First-principles data

TlYS2 (space group R-3m, #166) was studied in PET-OMAD-S (machine-learned potential) (remark: without LO-TO splitting), where its top optical phonon equals 265 cm⁻¹. Within PET-OMAD-S (machine-learned potential), InGaAl2N4 (space group P-42m) (remark: without LO-TO splitting) is found to have a top optical phonon of 668 cm⁻¹. PbCuLi2 (space group F-43m, #216) was studied in PET-OMat-S (machine-learned potential) (remark: without LO-TO splitting), where its top optical phonon equals 338 cm⁻¹. Within PBEsol, ScInAlN3 (space group P3m1) (+2% uniaxial strain along [0001]) (remark: without LO-TO splitting) is found to have a top optical phonon of 653 cm⁻¹. Within PBEsol, B2 ZnY (space group Pm-3m, #221) (+1.5% uniaxial strain along [001]) (remark: without LO-TO splitting) is found to have a top optical phonon of 147 cm⁻¹. rock-salt SrO was studied in LDA (remark: without LO-TO splitting), where its top optical phonon equals 218 cm⁻¹. In experiments on it, the highest zone-centre phonon is 224.2 cm⁻¹ (TO mode). Within PBEsol, hexagonal close-packed Zn (at 4 GPa) (remark: without LO-TO splitting) is found to have a top optical phonon of 162 cm⁻¹. Measurements on Zn (hcp, P63/mmc) at ambient pressure find a highest zone-centre phonon of 4.57 THz (80 K, Γ3+ mode). Within PBEsol, MgCNi3 (space group Pm-3m) (remark: without LO-TO splitting) is found to have a top optical phonon of 607 cm⁻¹. Within PBEsol, InNaSe2 (space group R-3m, #166) (remark: without LO-TO splitting) is found to have a top optical phonon of 201 cm⁻¹. Within EAM (force field), CoCuAg2 (space group Fm-3m) (remark: without LO-TO splitting) is found to have a top optical phonon of 199 cm⁻¹. cubic LaH2 (+1% biaxial strain in the (001) plane) was studied in PBEsol (remark: without LO-TO splitting), where its top optical phonon equals 954 cm⁻¹. Within PBEsol, ZnAgP (space group F-43m, #216) (remark: without LO-TO splitting) is found to have a top optical phonon of 159 cm⁻¹.